{"formula": "Co2ZrSi2", "sg": "I4/mmm", "case": "Sc substituting for Co, 1 in 10", "xc": "GGA-PBEsol", "near-Fermi-level density of states (DOS, window half-width ≈ 0.4 eV) [states/eV per atom]": 0.567}
{"formula": "TaTi2O6", "sg": "P42/mnm", "case": "Cl substituting for O (site 1 of 2), 1 in 24", "xc": "r²SCAN", "energy of substitution [eV]": 4.02}
{"formula": "Ag2HfCl6 (silver hafnium chloride)", "case": "neutral Cl vacancy defect in a sheet, 36 atoms per supercell", "xc": "r²SCAN", "E_vac − E_CBM [eV]": 4.61}
{"formula": "Al3 Ga1 N2 P2(11-20) surface", "sg": "P3m1, No. 156", "case": "t_film = 5.2 Å", "xc": "HISS", "calculated lowest direct bandgap [eV]": 2.719}
{"formula": "B5N4P", "sg": "I-4", "case": "(100) surface, 6.0 Å film", "xc": "DFT-LDA", "calculated lowest direct bandgap [eV]": 1.406}
{"formula": "SrYAgSe3", "sg": "Cmcm", "case": "Br substituting for Se (5-fold site), 1 in 18", "xc": "r²SCAN+D3(BJ)-ATM+SOC", "remark": "doubtful: it includes the strain energy of another functional's geometry", "energy of substitution [eV]": 0.81}
{"formula": "BaSrCu2Si2 (barium strontium copper silicide)", "case": "(11-20)-oriented film, thickness ≈ 8 Å", "xc": "vdW-DF3-opt2", "electron work function [eV]": 3.42}
{"formula": "Ag2Cu2In", "sg": "R-3m", "case": "(11-20) surface, 10.1 Å film", "xc": "HSE", "near-Fermi-level density of states (DOS, window half-width ≈ 0.2 eV) [states/eV per atom]": 0.316}
{"formula": "Rh3CoNi12", "sg": "P4/mmm", "case": "Pt substituting for Ni (site 2 of 5), 8.33% Pt", "xc": "PBEsol+DMFT", "long-time d-shell moment in the paramagnet (maximum over sites) [μ_B]": 1.565, "maximum instantaneous local moment of a d shell [μ_B]": 1.860}
{"formula": "åkermanite-type Sr2CuSi2O7", "xc": "HSE", "elastic stiffness coefficient c44 [GPa]": 33.95, "maximum spin magnetic moment on a single atom [μ_B]": 0.789, "ν (Hill average)": 0.297, "polycrystalline longitudinal sound velocity [km/s]": 6.169, "v_t (polycrystal) [km/s]": 3.314, "elastic Debye temperature θ_D [K]": 457.5}
{"formula": "Nb2Ti3C5", "sg": "C2/m", "case": "(100) surface, 17.8 Å film", "xc": "r²SCAN+SOC", "electron work function [eV]": 3.93}
{"formula": "VRu2Ga", "sg": "Fm-3m", "xc": "DFT-LDA", "near-Fermi-level density of states (DOS, window half-width ≈ 0.2 eV) [states/eV per atom]": 0.233, "Fermi-surface average of v_F [10⁵ m/s]": 3.934}
{"formula": "Fe2PtPdSi2 (iron platinum palladium silicide)", "sg": "P4mm, No. 99", "case": "Zn at the Fe position, site fraction 1/8", "xc": "HSE12s", "near-Fermi-level density of states (DOS, window half-width ≈ 0.4 eV) [states/eV per atom]": 0.281, "electron spin polarization in an energy window around E_F [%]": -5.12, "net μ_spin per cell [μ_B]": 20.83, "maximum spin magnetic moment on a single atom [μ_B]": 3.381}
{"formula": "Ra2AuO3 (radium gold oxide)", "sg": "Immm, No. 71", "case": "(001) surface plane, t_film = 20.1 Å", "xc": "r²SCAN", "electron work function [eV]": 1.33}
{"formula": "HfZr2TiN4 (hafnium zirconium titanium nitride)", "sg": "C2/m, No. 12", "case": "(010) surface plane, t_film = 7.9 Å", "xc": "r²SCAN", "electron work function [eV]": 3.21}
{"formula": "hafnium trisulfide (HfS3)", "sg": "P2_1/m, No. 11", "case": "Lu at the Hf position, site fraction 1/8", "xc": "DFT-LDA", "calculated widest band gap in the vicinity of the Fermi level [eV]": 0.897, "calculated energy gap between occupied and unoccupied states [eV]": 0.000, "expt.": "undoped HfS3 (monoclinic P2_1/m, P21/m): band gap = 2.45 eV (single crystal, UV-VIS absorption)"}